Calculated properties

Q: What does HSE06 give for Zn3Cu [I4/mmm] (remark: without LO-TO splitting)?
A: The highest Γ-point phonon frequency is 196 cm⁻¹.

Task: estimate the HSE06 result for Ga₄PAs₂Sb [P4̄2m, No. 111].
Answer: calculated min. direct gap 0.898 eV

Task: estimate the r2SCAN result for Ga₆AsP₃Sb₂ [P1, No. 1] (remark: without LO-TO splitting).
Answer: highest Γ-point phonon frequency 362 cm⁻¹

Q: What does PBEsol give for Sr2OTe [P4/nmm]?
A: The calculated min. direct gap is 1.832 eV.

Task: estimate the LDA result for BeCdGe₂P₄ [I4̄, No. 82] (remark: doubtful).
Answer: average electron effective mass 0.40 m_e

Task: estimate the r2SCAN result for ScPd₂In₂ [P3̄m1, No. 164].
Answer: near-Fermi-level density of states (DOS, window half-width ≈ 0.2 eV) 0.344 states/eV per atom, Drude ħω_p (rms average over x, y and z) 4.736 eV, intraband plasma energy for polarisation parallel to the basal plane 4.102 eV, Drude ħω_p (c-axis component) 5.800 eV, ρ0λ averaged over transport directions 16.96 10⁻¹⁶ Ω m² and ab-plane ρ × λ 23.04 10⁻¹⁶ Ω m²

Q: What does AM05+U+SOC give for MnMg₃Se₄ [P4̄2m, No. 111]?
A: The net spin moment is 0.0 μB/atom.

Task: estimate the r2SCAN result for Hf2CrRh [P4/mmm].
Answer: ρ 12.55 g/cc, average nearest-neighbor distance ⟨dNN⟩ 2.797 Å, lattice constant a 3.225 Å, c-axis length 6.509 Å and average distance from the Cr site to its 8 nearest neighbors 2.793 Å

Q: What does M06-SX give for RhIr₂Al₃ [P4/mmm, No. 123]?
A: The calculated band gap is 0.0 eV.

Measurements on Ti3Ir (Pm-3n) find a volume of 15.64 Å³/atom (diffraction).
Task: estimate the HSEsol result for Ti3Ir [Immm].
Answer: V/N 15 Å^3/atom

Q: What does r2SCAN give for BaCaLaNbO₆ [I4̄, No. 82]?
A: The formation energy is -3.2 eV atom⁻¹.

Task: estimate the HSE06 result for W₂IrRu [I4/mmm, No. 139] (on the lattice of W2IrCo).
Answer: near-Fermi-level density of states (DOS, window half-width ≈ 0.2 eV) 0.589 states/eV per atom and Fermi-surface average of vF 7.497 10⁵ m/s